Computed values

With r2SCAN+rVV10, we obtain for orthorhombic Ba1 F5 Sb1 (space group Pbcm, no. 57) an E_form of -3.31 eV per atom.
With r2SCAN, we obtain for hexagonal C3 Mo1 Ta2 (space group P6_3/mmc, no. 194) a shear modulus of elasticity of 202 GPa and a Young's modulus of 507 GPa.
Calculations on Ni4B9N9Br8 (space group P3m1) with HSE06 yield a calculated bandgap of 2.58 eV.
Calculations on orthorhombic Ba3 In1 P3 (space group Cmce, no. 64) with r2SCAN yield a shear modulus of elasticity of 18 GPa and a Young's modulus of 46 GPa.
With r2SCAN, we obtain for zircon-type NbBO4 (temperature: 300) a maximum directional lattice thermal conductivity at 300 K from the Boltzmann transport equation with r2SCAN of 46.22 W m⁻¹ K⁻¹, a mean κ_lat at 300 K with no phonon–isotope scattering (r2SCAN phonon BTE) of 38.65 W m⁻¹ K⁻¹, a r2SCAN BTE 4ph share of heat-carrying phonon scattering at T = 300 K of 2.2 %, a phonon mean free path at 50% cumulative lattice thermal conductivity at 300 K (BTE, r2SCAN) of 109.2 nm, a lattice contribution to the thermal conductivity along a at 300 K (Boltzmann transport, r2SCAN functional) of 34.60 W m⁻¹ K⁻¹ and a lattice thermal cond. κ_latt ∥ b (T = 300 K, r2SCAN, Boltzmann eq.) of 34.60 W m⁻¹ K⁻¹.
Calculations on Ta4OsSi3 (space group I4/mcm) with r2SCAN yield a mean atomic volume of 15.2 Å³ per atom.
With r2SCAN+rVV10, we obtain for monoclinic As1 Li1 Te2 (space group C2/m, no. 12) a calculated density of 5.00 g cm⁻³ and a cohesive energy of 2.79 eV per atom.
Calculations on cubic Cd1 Li3 (1 1 1) (space group Pm-3m, no. 221) with r2SCAN yield a γ_surf of 0.58 J m⁻².
Calculations on cubic F3 Nb2 O3 (space group I2_13, no. 199) with r2SCAN+rVV10 yield a free-carrier plasma frequency along the direction where it is highest of 2.25 eV.
Calculations on monoclinic B2 Cs1 Hf1 O9 Rb1 W1 (space group C2, no. 5) with r2SCAN yield an electronic contribution to the dielectric constant of 2.62, a frequency of the lowest-lying optic mode at the zone centre of 21 cm⁻¹ and a highest Γ-point phonon frequency including LO–TO splitting of 1435 cm⁻¹.
Calculations on tetragonal Ba2 Cs1 Pd2 Si15 (space group I-4m2, no. 119) with r2SCAN yield a mean atomic volume of 21.4 Å³ per atom.
Calculations on rhombohedral Hf19 N18 (space group R-3, no. 148) with r2SCAN yield an E_form of -1.84 eV per atom.
With r2SCAN, we obtain for LiMg4Cd2Ga (space group I4/mcm) a bulk modulus B of 46 GPa.
With r2SCAN, we obtain for fcc ScH3 a bulk modulus B of 117 GPa. When ScH3 (hexagonal (hcp metal sublattice)) is measured, the bulk modulus is 103 GPa (pressure derivative 2.6, equation of state fit).
Calculations on RhAsSe (space group Pmn21) with r2SCAN+rVV10 yield a bulk modulus B of 144 GPa.
With r2SCANh, we obtain for tetragonal Fe1 Se1 (space group I-4m2, no. 119) a mean atomic volume of 23.2 Å³ per atom. As measured, Fe1 Se1 (P4/nmm) has a volume of 19.68 Å³/atom (293 K, diffraction).